DFT (PBEsol) run on MgO2Sr (Cmcm) finished: volume = 14 Å3/atom
SevenNet-0+D3(BJ) (machine-learned potential) run on Ca2PbO3 (P-3m1) finished: volume = 15 Å3/atom
MEAM (force field) run on aluminium nitride (Fm-3m) finished: volume = 9 Å3/atom [expt.: AlN (P63mc): volume = 10.43 Å³/atom (diffraction)]
DFT (PBEsol) run on AgAu3In (C2/c) finished: volume = 18 Å3/atom
DFT (PBEsol) run on AsBMnO (Pmc2_1), at 12 GPa finished: volume = 11 Å3/atom
EAM (force field) run on Al2Fe3Ti (P4/mmm) finished: volume = 14 Å3/atom
r²SCAN+SOC run on La2O2Zr (I4/mmm) finished: volume = 26 Å3/atom
PET-OMat-S (machine-learned potential) run on Ba2CN2H2 (P-3m1) finished: volume = 21 Å3/atom
DFT (PBEsol) run on Cu2SnTe3 (Cc), -1% uniaxial strain along [001] finished: volume = 28 Å3/atom
r²SCAN+SOC run on Y2RePt3Si4 (P-4m2), +4.5% biaxial strain in the (001) plane finished: volume = 18 Å3/atom
DFT (PBEsol) run on AgAl4Ni2 (I4mm) finished: volume = 14 Å3/atom
r²SCAN+D3(BJ) run on Nb3S10V (Pm) finished: volume = 22 Å3/atom